Nb3TiN4 (P-6m2), biaxial ε_∥ = -2%, (0001) plane / PBE / atomic volume: 10.3 A^3/atom
InGaAl6N8 (C2/m) / PBE / average electron effective mass: 0.36 mₑ
NbN (P63mc) / PBEsol (remark: without LO-TO splitting) / highest phonon wavenumber at q = 0 (without LO–TO splitting): 636 cm^-1
Na2H2OTe (Pm) / PBEsol / average electron effective mass: 0.43 mₑ
LiTi8O13 (R-3), pressurized to 8 GPa / PBEsol / relative volume variation: -4.207 %
Cs2AgInBr6 (P4/mmm) / optB88-vdW / E_form: -1.64 eV per atom
Mg2Cd2HgSe5 (R3m) / PET-MAD-S 1.6 (machine-learned potential) / Hill-averaged shear modulus G_H: 15.42 GPa / isotropic Young's modulus in the Voigt–Reuss–Hill (VRH) scheme: 41.75 GPa / elastic constant C11: 72.21 GPa / elastic constant C12: 37.24 GPa / elastic constant C13: 32.92 GPa / elastic constant C33: 78.06 GPa
ordered Hf0.5Zr0.5N (P4/mmm), biaxial ε_∥ = -0.8%, (001) plane / r2SCAN / lowest ω_opt(Γ) (< 0 if imaginary): 178.3 cm^-1
CuIn (P4/mmm) / r2SCAN / density of electronic states g(E) within roughly 0.2 eV on either side of the Fermi level: 0.335 states/eV per atom
ordered Sn0.1Si0.4Ge0.5 (R3m) / GFN1-xTB (tight binding) / atomic volume: 24.0 A^3/atom
SrLa2P2Cl2 (Cc), +1% biaxial strain in the (001) plane / HSE06@PBE / calculated lowest direct bandgap: 1.919 eV
ScAl4BN6 (Cm), pressurized to 3 GPa / PBE (remark: doubtful) / hole effective mass (harmonic mean over directions): 1.808 mₑ
Na4B2O5 (C2/c), (100) plane strained biaxially by +2%, remaining dimensions unchanged / PBE / nearest-neighbor distance averaged over all atoms: 1.749 Å / shortest bond length from O to its first coordination sphere: 1.374 Å / maximum first-shell O–neighbour separation r_max: 1.451 Å
NaPb (P4/mmm) / r2SCAN / incompressibility: 28 GPa
Pb2FeTaO6 (Pmm2), biaxial ε_∥ = +1%, (010) plane / PBEsol (remark: not the ground state) / density of electronic states g(E) within roughly 0.2 eV on either side of the Fermi level: 0.211 states/eV per atom / spin polarization P close to the Fermi level: -54.15 % / largest local magnetic moment (spin contribution): 3.604 μ_B; vs lab value: unstrained Pb2FeTaO6 (alloy, R3m): ordered moment = 3.08 μB (for Fe, 10 K, neutron powder diffraction)
WMoIrPt (Pmm2) / LDA (VWN) / calculated band gap: 0.00 eV